DFT results

We ran LDA on Ba₄Se₃S₅ (space group P1, triclinic) and found that its longitudinal speed of sound in a polycrystal is 3.620 km/s, its transverse speed of sound in a polycrystal is 1.678 km/s and its elastic Debye temperature is 183.9 K.
When C (space group Fd-3m) is calculated with LDA, the longitudinal speed of sound in a polycrystal is 18.18 km/s, the transverse speed of sound in a polycrystal is 12.27 km/s and the elastic Debye temperature is 2257 K. Experimentally, it has a longitudinal speed of sound of 18000 m/s (diamond), a transverse speed of sound of 12.3 km/s (diamond, derived from measured elastic constants) and a Debye temperature of 2230 K (diamond).
When PdNi (space group Pmmn) is calculated with PBE, the longitudinal speed of sound in a polycrystal is 4.936 km/s, the transverse speed of sound in a polycrystal is 2.367 km/s and the elastic Debye temperature is 334.4 K.
We ran PET-OMat-S (machine-learned potential) on LiNiCdIn (space group F4̄3m, cubic) and found that its longitudinal speed of sound in a polycrystal is 4.024 km/s, its transverse speed of sound in a polycrystal is 2.208 km/s and its elastic Debye temperature is 289.5 K.
When GaIn₂P₂As (space group Cm, monoclinic) is calculated with PBEsol, the longitudinal speed of sound in a polycrystal is 4.790 km/s, the transverse speed of sound in a polycrystal is 2.647 km/s and the elastic Debye temperature is 302.7 K.
We ran MEAM (force field) on bcc cobalt and found that its longitudinal speed of sound in a polycrystal is 5.849 km/s, its transverse speed of sound in a polycrystal is 2.993 km/s and its elastic Debye temperature is 448.0 K. In the lab, Co (P63/mmc) shows a longitudinal speed of sound of 5.732 km/s, a transverse speed of sound of 3.04 km/s and a Debye temperature of 443 K (calorimetric, low-temperature limit).
When B₂TaNbO₈ (space group I4̄m2, tetragonal) is calculated with PBE, the longitudinal speed of sound in a polycrystal is 8.474 km/s, the transverse speed of sound in a polycrystal is 4.840 km/s and the elastic Debye temperature is 767.8 K.
When B1 zinc oxide is calculated with PBE, the longitudinal speed of sound in a polycrystal is 6.117 km/s, the transverse speed of sound in a polycrystal is 3.050 km/s and the elastic Debye temperature is 469.6 K. When ZnO (P63mc) is measured, the longitudinal speed of sound is 5.96 km/s (Voigt-Reuss-Hill average of measured elastic constants) and the transverse speed of sound is 2.84 km/s (293 K). When ZnO (wurtzite, P63mc) is measured, the Debye temperature is 416 K (extrapolated to 0 K).
We ran GFN1-xTB (tight binding) on cubic gallium phosphide and found that its longitudinal speed of sound in a polycrystal is 5.696 km/s, its transverse speed of sound in a polycrystal is 3.217 km/s and its elastic Debye temperature is 377.1 K. Measurements on it find a longitudinal speed of sound of 6.33 km/s, a transverse speed of sound of 3.75 km/s and a Debye temperature of 446 K (sphalerite).
When Ba₄TeSe₃ (space group Pm3̄m, cubic) is calculated with PBEsol, the longitudinal speed of sound in a polycrystal is 3.601 km/s, the transverse speed of sound in a polycrystal is 2.054 km/s and the elastic Debye temperature is 203.6 K.
When ZnTe (space group F-43m) is calculated with PBEsol+D3(BJ)-ATM, the longitudinal speed of sound in a polycrystal is 3.852 km/s, the transverse speed of sound in a polycrystal is 2.035 km/s and the elastic Debye temperature is 225.8 K. Experiment gives it a longitudinal speed of sound of 3.8 km/s (298 K) and a Debye temperature of 223 K (zincblende, from elastic constants, low-temperature limit).
We ran PBE on Cd₄P₆ICl (space group C2, monoclinic) and found that its longitudinal speed of sound in a polycrystal is 4.027 km/s, its transverse speed of sound in a polycrystal is 2.280 km/s and its elastic Debye temperature is 261.4 K.
When Ru4Al3Ge (space group Im-3m) is calculated with PBE, the longitudinal speed of sound in a polycrystal is 6.437 km/s, the transverse speed of sound in a polycrystal is 3.536 km/s and the elastic Debye temperature is 492.3 K.
We ran PBEsol on Cd₃ZnTe₃S (space group R3m, rhombohedral) and found that its longitudinal speed of sound in a polycrystal is 3.509 km/s, its transverse speed of sound in a polycrystal is 1.704 km/s and its elastic Debye temperature is 183.4 K.
We ran PBE on Ga4Sb3As (space group P-43m) and found that its longitudinal speed of sound in a polycrystal is 4.127 km/s, its transverse speed of sound in a polycrystal is 2.428 km/s and its elastic Debye temperature is 262.6 K.
We ran vdW-DF2 on Sn₃PbSe₄ (space group Pm3̄m, cubic) and found that its longitudinal speed of sound in a polycrystal is 3.571 km/s, its transverse speed of sound in a polycrystal is 2.063 km/s and its elastic Debye temperature is 213.6 K.